According to r²SCAN, a Sb-on-Sn substitution in SnSi3C2Ge2 (P3m1) (1-in-4 replacement) has a substitutional energy of 1.45 eV.
At the r2SCAN+rVV10 level, KNaLi6Pb2O8 (P1) (remark: doubtful) shows a harmonic mean of the directional hole effective masses of 4.305 m_e.
According to GGA-PBEsol, a (110)-oriented CoAgAl2 surface (P4/mmm) (8.1 Å slab) has a surface energy γ of 1.60 J/m^2.
According to r²SCAN, an As-on-Ge substitution in GeSi7 (Amm2) (1-in-4 replacement) has a lattice constant a of 3.864 angstrom, a cell parameter along the b axis of 7.720 angstrom, a unit-cell edge length c of 10.91 angstrom, an average nearest-neighbor distance at the 4-coordinate dopant site of 2.424 angstrom and a change in average atomic volume of -0.304 %.
At the r²SCAN level, PdIr3Co12 (P-6m2) (remark: doubtful: it includes the strain energy of another functional's geometry) shows a ΔHf of 0.07 eV/atom.
At the PET-OMat-S (machine-learned potential) level, neutral antisite Y on the Cu sublattice in Y2AuCuSb4 (P-4m2) (32-atom supercell, referenced to the pure elements) shows an energy of formation of -0.60 eV.
At the rSCAN level, Mg2GeSiO6 (Cc) (remark: doubtful: it includes the strain energy of another functional's geometry) shows a ΔHf of -2.75 eV/atom.
At the GGA-PBEsol level, a (010)-oriented NiNbO4 surface (P2/c) (10.9 Å slab) shows a surface energy γ of 1.33 J/m^2.
Experimentally, Ir (Fm-3m) has a Poisson's ratio of 0.2495 (298 K, quasi-isotropic), a longitudinal speed of sound of 5.38 km/s (298 K), a transverse speed of sound of 3050 m/s (fcc) and a Debye temperature of 420 K (cubic). At the optB88-vdW level, fcc Ir (Fm-3m) shows a Voigt-Reuss-Hill Poisson ratio ν_VRH of 0.253, a longitudinal wave speed cL in a polycrystal of 5.216 km/s, a vt (polycrystal) of 3.000 km/s and an elastic Debye temperature θD of 405.3 K.
At the EAM (force field) level, a (10-10)-oriented L11 PtAg surface (R-3m) (4.1 Å slab) shows a surface energy γ of 1.93 J/m^2.
At the LDA level, a (11-20)-oriented GaAl3AsSb3 surface (R3m) (4.3 Å slab) shows an ionisation energy of 5.24 eV.
Experimentally, BN (cubic, F-43m) has an electron affinity of -0.3 eV. According to WC, the (10-10) surface of w-BN (P63mc) (11.0 Å film) has a conduction band minimum below the vacuum level of 2.69 eV.
According to PBEsol+D3(BJ), a (001)-oriented Cu surface (Fm-3m) (9.1 Å slab) has a density of states within about 0.2 eV of the Fermi energy of 0.264 states/eV per atom.
At the SevenNet-l3i5 (machine-learned potential) level, zinc-blende SiGe shows a longitudinal wave speed cL in a polycrystal of 5.881 km/s, a vt (polycrystal) of 3.228 km/s and an elastic Debye temperature θD of 383.1 K.
According to vdW-DF-C09, a vanadium-on-Ta substitution in TaWS4 (P-6m2) (1-in-4 replacement) has a density of states within about 0.4 eV of the Fermi energy of 0.350 states/eV per atom, a net μ_spin per cell of 0.008 μB and a largest local spin magnetic moment μ_spin of 0.005 μB.
At the r²SCAN level, a neutral vacant Ti site in TiNbCo4 (F-43m) (24 atoms per supercell) shows a density of states within about 0.4 eV of the Fermi energy of 1.328 states/eV per atom.
At the GGA-PBEsol level, the (11-20) surface of InAlCTe (R3m) (7.7 Å film) shows a surface energy γ of 0.76 J/m^2.
According to GGA-PBE, the (11-20) surface of AgGaSbCl (R3m) (8.7 Å film) has a computed Eg^dir of 1.555 eV.
At the GGA-PBE level, a (11-20)-oriented MnBi surface (P6_3/mmc) (8.6 Å slab) shows a magnetic moment of 1.78 μB per atom.
According to GGA-PBE, a (10-10)-oriented HgZnSe2 surface (P6_3mc) (3.7 Å slab) has a surface energy γ of 0.15 J/m^2.
At the LDA level, a (010)-oriented GeSi4C surface (Cm) (7.1 Å slab) (remark: doubtful: it includes the strain energy of another functional's geometry) shows a surface energy γ of 1.41 J/m^2.
According to GGA-PBE, a (110)-oriented tetragonal LaC2 surface (I4/mmm) (16.8 Å slab) has a density of states within about 0.2 eV of the Fermi energy of 0.359 states/eV per atom.
According to r²SCAN, a (11-20) film of KO3Br (about 12 Å thick, with Se for the outermost O) has a conduction band minimum below the vacuum level of 3.44 eV.
At the GGA-PBE level, CdMgZn2Se2Te2 (Cmm2) shows a mass density of 4.870 g/cc, an average nearest-neighbor distance of 2.600 angstrom, a lattice constant a of 8.614 angstrom, a cell parameter along the b axis of 8.711 angstrom, a unit-cell edge length c of 6.186 angstrom and a mean Zn–neighbor distance (4 nearest neighbors) of 2.602 angstrom.
According to GGA-PBE, TiIr2Al (P4/mmm) has a density of states within about 0.4 eV of the Fermi energy of 0.449 states/eV per atom.
According to GGA-PBEsol, neutral antisite vanadium on the Hf sublattice in Hf2TiVO8 (P2/m) (24 atoms per supercell) has a density of states within about 0.4 eV of the Fermi energy of 0.295 states/eV per atom, a spin polarization near EF of 96.63 %, a net μ_spin per cell of 3 μB and a largest local spin magnetic moment μ_spin of 0.825 μB.
When WMoS4 (alloy, P63/mmc) is measured, the band gap is 1.4 eV (photoluminescence at ambient conditions). At the GW (G0W0@LDA) level, WMoS4 (P-6m2) shows a computed Eg of 1.16 eV.
According to GGA-PBEsol, Cu3In2AlO6 (C2/m) has a lattice constant a of 14.87 angstrom, a cell parameter along the b axis of 3.131 angstrom, a unit-cell edge length c of 6.731 angstrom, a mass density of 6.079 g/cc, an average nearest-neighbor distance of 1.896 angstrom and a conventional unit-cell parameter β of 108.6 °.
Experimentally, NiSi (Pnma) has a work function of 4.84 eV (approximate value). At the GGA-PBEsol level, the (001) surface of MnP-type NiSi (Pnma) (5.5 Å film) shows a workfunction of 4.34 eV.
According to GGA-PBE, a Sb-on-Mo substitution in WMoSe4 (P-1) (1-in-4 replacement) has a largest local spin magnetic moment μ_spin of 0.310 μB.
At the HSE06 level, a (110)-oriented chalcopyrite CuAlS2 surface (9.4 Å slab) shows an ionisation energy of 6.44 eV.
According to GGA-PBEsol, a neutral vacant Hf site (4-fold site) in Hf2SnSiO8 (I-4m2) (24 atoms per supercell) has an average nearest-neighbor outward relaxation at the defect site of -0.008 angstrom and a maximum host-atom displacement of 0.261 angstrom.